DFT results

CdZnS2 (P-6m2) by HSE06 -> calculated smallest direct gap 0.978 eV
Ga6PAs5 (P3m1), (10-10) in-plane biaxial strain of +2.4%, no out-of-plane cell relaxation by PBE0@PBE -> calculated smallest direct gap 1.504 eV
SnGeN2 (P21/c) by PBE0 -> calculated smallest direct gap 2.974 eV
InNaSi2O6 (C2/c) by LDA -> calculated smallest direct gap 3.727 eV
cesium aluminum oxide (CsAlO2) (Fd-3m) by LDA -> calculated smallest direct gap 4.542 eV
Mo3WSe2Te6 (P3m1), uniaxial [0001] strain of -0.75% by HSE06@PBE -> calculated smallest direct gap 1.340 eV
ZnCd3Se2Te2 (Cm), under uniaxial strain of -3% in the [001] direction, other dimensions fixed by PBEsol -> calculated smallest direct gap 0.488 eV
Cs2O (R-3m) by PBE -> calculated smallest direct gap 1.026 eV; vs lab value: smallest direct gap = 2.2 eV (powder, 4.2 K, optical absorption)
β-GaS by LDA -> calculated smallest direct gap 1.718 eV; vs lab value: smallest direct gap = 2.83 eV (single crystal, 298 K, peak position, possibly excitonic, reflection peak)
rhombohedral Bi2Se3 (R-3m) by GW (G₀W₀@PBEsol) -> calculated smallest direct gap 0.407 eV; vs lab value: band gap = 0.27 eV (tetradymite, 298 K)
MoSeTe, two-dimensional structure by LDA -> calculated smallest direct gap 1.395 eV
SiGe5 (I-4m2), P = 1.5 GPa by GFN1-xTB (tight binding) -> calculated smallest direct gap 0.317 eV
indium gallium selenide (InGaSe2) (P-6m2) by LDA -> calculated smallest direct gap 0.172 eV
gallium tin oxide (Ga4SnO8) (C2/m), (100) in-plane biaxial strain of +4.5%, no out-of-plane cell relaxation by PBE -> calculated smallest direct gap 1.107 eV
calcium tin zirconium oxide (CaSnZr2O6) (Pmm2) by LDA -> calculated smallest direct gap 3.007 eV
LuYGa2O6 (Imm2), on the lattice of LuYAl2O6 by B3LYP+D3(BJ)-ATM -> calculated smallest direct gap 6.570 eV